Y2AlCr2F15 (space group Pba2) / r2SCAN / average volume per atom: 16 Å³/atom
ordered HfSb0.5As0.5 (space group P6_3/mmc) / r2SCAN / average volume per atom: 22 Å³/atom
In2TeS2 (space group R-3m) / r2SCAN / average volume per atom: 26 Å³/atom
Ni3Ce (space group R-3m) / r²SCAN+rVV10 / average volume per atom: 14 Å³/atom; vs experimental value: Ni3Ce (P63/mmc): volume 14.80 Å³/atom (diffraction)